Simulation summary

Q: What does r²SCAN+rVV10 give for BiCuW2O8 (P-1)?
A: The calculated energy band gap is 1.3 eV.
Measurements on BiCuW2O8 (P-1) find a smallest direct gap of 1.97 eV (triclinic, powder, steady-state photoluminescence).

Task: estimate the DFT-r2SCAN result for BaPb2Bi2 (R-3m).
Answer: formation enthalpy -0.5 eV atom⁻¹

Q: What does DFT-HSE06 give for lithium nitrate (R-3c)?
A: The calculated smallest direct gap is 5.48 eV.

Task: estimate the DFT-r2SCAN result for Ba2NdAlO5 (P21).
Answer: crystal density 5.78 g/cc and decomposition energy (negative if stable) 14 meV per atom

Task: estimate the DFT-r2SCAN result for SrLaGa3 (Cmcm).
Answer: calculated energy band gap 0.0 eV

Task: estimate the DFT-r2SCAN result for Ag2HgGeS4 (Pna21).
Answer: crystal density 5.53 g/cc, decomposition energy (negative if stable) -9 meV per atom and E_coh 3.04 eV atom⁻¹
Experimentally, Ag2HgGeS4 (orthorhombic) has a density of 5.629 g/cm³ (X-ray density).

Q: What does Boltzmann equation in r²SCAN give for magnesium germanium nitride (I-42d)?
A: The proportion of κ_L due to wave-like phonon tunnelling at 300 K (Boltzmann equation, r2SCAN) is 1.00 %, the anisotropy factor κ_lat(max)/κ_lat(min) at T = 300 K from the BTE with the r2SCAN meta-GGA is 1.08, the smallest eigenvalue of the κ_L tensor at 300 K (r2SCAN-BTE) is 65.59 W/(m·K), the mean fractional phonon linewidth at T = 300 K from r²SCAN Boltzmann transport calculations is 0.40 % and the orientationally averaged κ_lat at 300 K from r2SCAN is 67.4 W/(m·K).

Q: What does phonons at Γ and the response to a field (r²SCAN) give for CuMgInTe3 (C2221) (temperature: 600, bands: hse06, carriers: holes, doping: 19)?
A: The static relative permittivity supplied to AMSET is 10.9 and the effective polar phonon energy is 24 meV.

Q: What does DFT-r2SCAN give for La3SbO7 (Cmcm)?
A: The calculated energy band gap is 3.6 eV.

Task: estimate the DFT-r2SCAN result for SrCa2Y6O12 (P-6).
Answer: formation enthalpy -3.6 eV atom⁻¹

Task: estimate the DFT-HSE06 result for Ca4CdS5 (R3m).
Answer: BTE-calculated κ_latt in the direction of easiest heat flow at 300 K (DFT-HSE06) 7.83 W/(m·K)

Q: What does r²SCAN+D4 give for I-copper tungsten sulfide?
A: The magnetization M is 0.0 μ_B/atom.

Task: estimate the DFT-r2SCAN result for Ni5Cu6 (C2/m) (remark: the magnetic order is undecided).
Answer: magnetization M 0.2 μ_B/atom

Q: What does r²SCAN+rVV10 give for Ca3YSe4 (Cmmm)?
A: The V/N is 25 Å3/atom.

Task: estimate the DFT-r2SCAN result for the CaPd3Si2 (201) surface (C2/m).
Answer: surface energy γ 1.3 J m⁻²

Q: What does DFT-r2SCAN give for Pd3Zn4 (Immm)?
A: The V/N is 14 Å3/atom.